Computed values

With HSE06+BSE, we obtain for CH3F2NOS [P-1] ((100) plane strained biaxially by +2%) a binding energy Eb of the lowest-energy direct exciton of 3.114 eV, a lowest optically allowed excitonic transition energy of 5.257 eV and a RI at 589 nm (incl. excitons) of 1.570.

With HSE06, we obtain for CMoSi2TaY2 [Cm] (in the Y2CrMoCSi2 lattice) a calculated Eg of 0.00 eV.

With r2SCAN, we obtain for the sodium cadmium indium sulfide NaCd2InS4 [Fmm2] a strong-absorption onset (α = 10 μm⁻¹) of 3.195 eV, a reflectance at 589 nm of 18.89 %, a 589 nm refractive index of 2.536, an optical constant k at λ = 589 nm of 0.059, a 193 nm refractive index of 2.062 and an optical constant k at λ = 193 nm of 1.351.

Calculations on the Nb-Mo compound Nb3Mo13 [Amm2] with CHGNet 0.3.0 (machine-learned potential) yield a volume per atom of 16.3 Å3/atom.

With rev-vdW-DF2, we obtain for Pb2SSe [P4mm] a volume per atom of 28.0 Å3/atom.

With LDA, we obtain for zinc-blende PoZn a formation enthalpy of 0.01 eV atom⁻¹.

With r²SCAN+D3(BJ), we obtain for C10H2F4O2S [P-1] (at 1 GPa) (remark: doubtful: two programs disagree under rVV10) a unit cell dimension b of 7.951 Å and a volumetric strain of -6.237 %. In experiments on C10H2F4O2S (P-1), b = 7.638 Å (single crystal, 120 K, single-crystal X-ray diffraction, on the paper's own axes).

Calculations on the lanthanum tin oxide La6Sn3O2 [I4/mmm] ((001) plane strained biaxially by +0.8%) with PBEsol yield an electronic DOS in a window of about ±0.4 eV centered on the Fermi energy of 0.580 states/eV per atom, an E_strain of 1.372 meV/atom and a mean biaxial stress (tension positive) of 0.967 GPa.

With PBEsol, we obtain for SrScS2 [R-3m] a volume per atom of 21.0 Å3/atom.

With HSE06+D3(BJ), we obtain for C4H4GaI3N2 [P-1] ((001) biaxial strain, ε∥ = +1.6%, ε⊥ = 0) (remark: doubtful) a hole effective mass (harmonic mean over directions) of 2.112 m0.

With r2SCAN, we obtain for the Mn-Nb-Zn compound MnNbZn4 [F-43m] an electronic DOS in a window of about ±0.2 eV centered on the Fermi energy of 0.380 states/eV per atom, a spin polarization P close to the Fermi level of 39.74 % and a largest on-site spin moment of 3.598 μB.

With HSE06, we obtain for PbSSe3Zn3 [Pmm2] (+0.5% strain applied along the [010] axis) a volume per atom of 25.6 Å3/atom.

Calculations on GeP8Sn3Sr8 [P1] with PBEsol yield an electron band mass of 0.59 m0.

With r2SCAN, we obtain for L12 GaPt3 an a of 3.911 Å, a ρ_calc of 18.18 g/cc, an avg. NN distance rNN of 2.765 Å, a shortest Ga–neighbor distance in the first coordination shell of 2.765 Å and a maximum first-shell Ga–neighbour separation r_max of 2.765 Å. When GaPt3 (Pm-3m) is measured, a = 3.892 Å (γ', AuCu3 type).

Calculations on C8H7BrO2Ru [P-1] with rVV10 yield a lowest zone-center optical phonon frequency (negative if imaginary) of 35.08 cm-1.

With PET-OMat-S (machine-learned potential), we obtain for Ge2Pb2SSe3 [I4/mmm] (at 4 GPa) a volume per atom of 24.4 Å3/atom.

With r2SCAN, we obtain for AlAsPSb [Cm] an a of 15.07 Å, a unit cell dimension b of 3.964 Å, a lattice parameter c of 6.651 Å, a ρ_calc of 4.346 g/cc, an avg. NN distance rNN of 2.465 Å and a ∠(a, c) of the conventional cell of 101.6 degrees.

With r2SCAN, we obtain for NiO6SSr [P312] ((0001) plane strained biaxially by +1%) a calculated Eg of 1.46 eV.

Calculations on thortveitite (Sc2Si2O7) [C2/m] (at 10 GPa) with HLE17 yield an electron band mass of 2.76 m0.

Calculations on the lead cadmium tin telluride PbCdSnTe3 [P3m1] ((0001) plane strained biaxially by +1.2%) with r2SCAN yield an E_strain of 1.815 meV/atom and a mean biaxial stress (tension positive) of 0.770 GPa.

Calculations on the nickel boride Ni2B [I4/mcm] (+0.5% strain applied along the [001] axis) with PBEsol yield an electronic DOS in a window of about ±0.2 eV centered on the Fermi energy of 0.606 states/eV per atom, an E_strain of 0.186 meV/atom and a longitudinal stress in uniaxial tension (+) or compression (−) of 1.457 GPa.

With PBEsol, we obtain for CGe3Si [Ima2] a volume per atom of 17.6 Å3/atom.

With MN12-SX, we obtain for CaCdOS [P63mc] (+1.5% axial strain along [0001] at fixed cross-section) a calculated lowest direct bandgap of 2.615 eV.

Calculations on Ba2PbS3 [P-3m1] (P3m1 order with 33% unlike pairs) with PBEsol yield a volume per atom of 29.8 Å3/atom.

With PBEsol, we obtain for IrAsTe [Pca21] an electron band mass of 0.67 m0.

Calculations on BiCsSe2 [R-3m] (on the lattice of SmCsSe2) with r2SCAN yield a calculated lowest direct bandgap of 1.659 eV.

With MACE-MPA-0 (machine-learned potential), we obtain for the barium palladium gallium arsenide Ba2Pd6GaAs [R-3m] (-1% strain applied along the [0001] axis) a volume per atom of 22.6 Å3/atom.

With LDA, we obtain for the Cu-Au-Bi-Sn compound CuAuBiSn2 [P3m1] (remark: without LO-TO splitting) a highest-frequency Γ mode without LO–TO splitting of 187 cm-1.

With PBEsol, we obtain for the indium manganese zinc fluoride In2MnZnF6 [Fm-3m] (remark: doubtful) a hole effective mass (harmonic mean over directions) of 1.983 m0.

With HSE06+D3, we obtain for C10H6S2 [P-1] a calculated Eg of 3.35 eV.

Calculations on B2 MnPd [Pm-3m] (+2.4% biaxial strain in the (001) plane) with WC (remark: not the ground state) yield a M_orb for the most magnetic atomic species of 0.014 μB and a mean biaxial stress (tension positive) of 1.117 GPa.

Calculations on the magnesium zinc telluride MgZn5Te6 [P3m1] with GLLB-SC yield a hole effective mass (harmonic mean over directions) of 0.290 m0.